Simulation summary

Task: estimate the PBEsol result for orthorhombic barium calcium titanium oxide (Ba2CaTi3O9) (Cmmm, orthorhombic) (sheared by +3.6% between the [001] and [100] axes) (remark: doubtful: the result may have an error that comes from the set-up or the analysis).
Answer: CBM effective mass 0.55 m0

Task: estimate the rev-vdW-DF2 result for AlB5N6 (Amm2) (at 4.5 GPa).
Answer: cell volume per atom 9 Å³/atom

Q: What does r²SCAN+rVV10 give for TlSe-type GaInSe2 (I4/mcm, tetragonal) (remark: doubtful: it includes the strain energy of another functional's geometry)?
A: The ΔE relative to P-6m2 is 63.49 meV atom⁻¹.

Task: estimate the LDA result for hexagonal TeZn (P63mc, hexagonal).
Answer: B0 54 GPa
Experiment gives TeZn (F-43m) a bulk modulus of 51 GPa.

Q: What does CHGNet 0.3.0 (machine-learned potential) give for CaCu5-type Co5La?
A: The cell volume per atom is 15 Å³/atom.
Measurements on it find a volume of 14.96 Å³/atom (diffraction).

Task: estimate the SCAN result for hexagonal zirconium titanium nitride (ZrTiN2) (P-6m2, hexagonal) (initial structure: P-6m2) (remark: doubtful).
Answer: Fermi velocity averaged over the Fermi surface 4.178 10⁵ m/s

Q: What does PBEsol give for tetragonal Ti2Ag intermetallic (I4/mmm, tetragonal) (+1% biaxial strain parallel to (001))?
A: The cell volume per atom is 17 Å³/atom.

Q: What does MACE-MPA-0 (machine-learned potential) give for tetragonal GeNbO8SiY (I-4m2, tetragonal) (remark: without LO-TO splitting)?
A: The ω_max(Γ) is 981 1/cm.

Q: What does GFN1-xTB (tight binding) give for monoclinic niobium titanium oxide (NbTi3O8) (C2/m, monoclinic) (+1.2% biaxial strain parallel to (100))?
A: The cell volume per atom is 10 Å³/atom.

Task: estimate the PBE+U result for rhombohedral lithium titanium manganese oxide (LiTi2Mn6O13) (R-3, rhombohedral).
Answer: maximum local spin moment 4.080 μ_B

Task: estimate the PBEsol+D3(BJ) result for Mg2SnSiO6 (R3).
Answer: ΔEf -2.5 eV atom⁻¹

Q: What does optB88-vdW give for WC-type NbN (P-6m2) (remark: without LO-TO splitting)?
A: The ω_max(Γ) is 535 1/cm.